DFT results

- Co₂RuSi₂ (I4/mmm), (001) in-plane biaxial strain of -1%: optB88-vdW density of states within about 0.2 eV of the Fermi level 1.212 states/eV per atom
- BaAg2Ga (R-3m): SCAN energy of formation -0.3 eV/atom
- ZrTiN2 (Pmma): WC density of states within about 0.2 eV of the Fermi level 0.346 states/eV per atom
- BaLaCuS4 (I4mm): r2SCAN lowest optical phonon at the zone centre (negative if imaginary) 67.17 cm⁻¹
- YPdZnSi₂ (I4̄m2): HSE06 calculated band gap 0.0 eV
- L12 FePd₃: SevenNet-l3i5 (machine-learned potential) highest zone-centre vibration of the computed cell 226.1 cm⁻¹
- MgPbF₆ (R3̄): DD-RSH-CAM calculated smallest direct gap 9.378 eV
- La6InPb3 (Pmm2): PBEsol volume 32 Å³/atom
- Ba2Sc2O5 (C2/m): PBEsol (remark: without LO-TO splitting) top optical phonon 606 cm-1
- SrPb₃S₄ (Cmmm): mBJ (remark: doubtful) mean electron mass 0.24 m_e
- MoSi2-type Ti2Pd (I4/mmm), -0.75% uniaxial strain along [100]: MS1 volume 16 Å³/atom; vs experiment: unstrained Ti2Pd (I4/mmm): volume 16.00 Å³/atom (diffraction)
- Ba6Cu2AuBi3 (Immm): PET-MAD-S 1.6 (machine-learned potential) (remark: without LO-TO splitting) top optical phonon 99 cm-1